{"compound": "GaBiN2", "space_group": "#123", "method": "PET-MAD-S 1.6 (machine-learned potential)", "remark": "without LO-TO splitting", "ω_max(Γ) [cm-1]": 284}
{"compound": "W2Ti4CN", "space_group": "#164", "method": "DFT-PBE", "volume [Å3/atom]": 13.4}
{"compound": "HfGe2SiO8", "space_group": "#71", "method": "PET-MAD-S 1.6 (machine-learned potential)", "bulk modulus [GPa]": 234}
{"compound": "hafnium disulphide (HfS2)", "system": "2D sheet, uniaxially strained in-plane by +1.5%, normal to a shortest lattice vector", "method": "DFT-PBE", "frequency of the lowest Γ-point optical mode (negative values denote imaginary frequencies) [cm-1]": 139.6}
{"compound": "LiPd2Sn", "space_group": "Fm-3m", "method": "RPBE", "volume [Å3/atom]": 16.5, "observed": "volume 15.36 Å³/atom (diffraction)"}
{"compound": "TiGeSiO6", "space_group": "#3", "system": "ε_[001] = -1.2%, uniaxial", "method": "PBE0", "calculated band gap E_g [eV]": 6.77}
{"compound": "Pt8GeSi7", "space_group": "#6", "method": "PET-OMat-S (machine-learned potential)", "remark": "without LO-TO splitting", "ω_max(Γ) [cm-1]": 403}
{"compound": "AlGaO3", "space_group": "#62", "method": "MACE-MPA-0 (machine-learned potential)", "ΔE_f [eV per atom]": -2.49}
{"compound": "IrCuAl6", "space_group": "P-6m2", "system": "at 3 GPa", "method": "RPBE", "volume [Å3/atom]": 15.5}
{"compound": "rock-salt ZnO", "space_group": "Fm-3m", "method": "DFT-HSE06", "calculated band gap E_g [eV]": 2.41, "observed": "ZnO (hexagonal): band gap 3.2 eV (300 K, direct)"}
{"compound": "PdAgKBr4", "space_group": "#47", "method": "PET-OMAD-S (machine-learned potential)", "volume [Å3/atom]": 28.6}
{"compound": "Hf2SrCaO6", "space_group": "#123", "method": "DFT-PBEsol", "electron effective mass [m₀]": 0.47}